Calculated properties

Experiment gives BeSiN2 (Pna21) a volume of 8.36 Å³/atom (diffraction). Within optB86b-vdW, wurtzite-derived beryllium silicon nitride is found to have a V/N of 8.4 Å³/atom.
Within phonons at Γ and the response to a field (r2SCAN), LaAlH6 in R-3 (temperature: 300, bands: hse06, carriers: holes, doping: 19) is found to have a static relative permittivity supplied to AMSET of 16.2 and an effective POP energy of 81 meV.
Tl3InCl4 in #25 was studied in r2SCAN+rVV10, where its V/N equals 29.2 Å³/atom.
Within r2SCAN meta-GGA, Y2CdZn2Si in #156 is found to have a total magnetic moment per atom of 0.00 μB per atom.
Within HSE06 with spin-orbit coupling, La2Bi3Te3I9 in #8 is found to have a spin splitting at the bottom of the conduction band with the HSE06 hybrid functional of 184 meV, a HSE06 linear spin-splitting constant α_CBM of 2.04 eV Å, a proportion of Rashba-type spin texture at the CB edge calculated with HSE06 of 99 %, a proportion of conduction band edge spin polarization along one axis, HSE06 hybrid functional of 52 %, an overall single-axis fraction of the CBM spin texture (HSE06) of 51 % and a ΔE_valley (VBM, HSE06) of 0.000 meV.
Ba2H2ICl in #99 was studied in r2SCAN+rVV10, where its lowest Γ-point optical vibrational wavenumber equals 63 cm-1, its frequency of the highest optical mode at the Γ point (LO–TO splitting included) equals 975 cm-1 and its average frequency of the IR-active modes equals 101 cm-1.
Ti2Mo2SnC3 in #156 was studied in r2SCAN meta-GGA, where its crystallographic density Dx equals 7.47 g/cc, its E_hull (compound itself excluded from the hull) equals 48 meV atom⁻¹ and its density of states at the Fermi energy equals 0.48 per eV per atom.
CsScI4 in I-4 (start: r²SCAN) was studied in G0W0 from r2SCAN, where its minimum direct gap from r²SCAN-based G₀W₀ equals 5.38 eV and its Eg,dir − Eg (G0W0 on r2SCAN) equals 0.16 eV.
LaMoBO6 in #4 was studied in HSE06 hybrid DFT, where its static dielectric constant κ equals 15.0.
Ti3O4(OH)4 in #5 was studied in r2SCAN meta-GGA, where its total magnetic moment per atom equals 0.00 μB per atom.
LiCoTi2O6 in #146 was studied in r2SCAN+rVV10, where its calculated energy band gap equals 1.69 eV.
GeCN2 in #13 was studied in r2SCAN with independent particles and HSE06's gap, where its ε∞ (IPA) equals 4.42, its Abbe number Vd equals 12.3, its polarization-dependent absorption edge shift equals 0.76 eV, its photovoltaic efficiency limit for an absorber thickness of 500 nm equals 4.4 % and its absorption coefficient at 589 nm equals 0.00 per μm.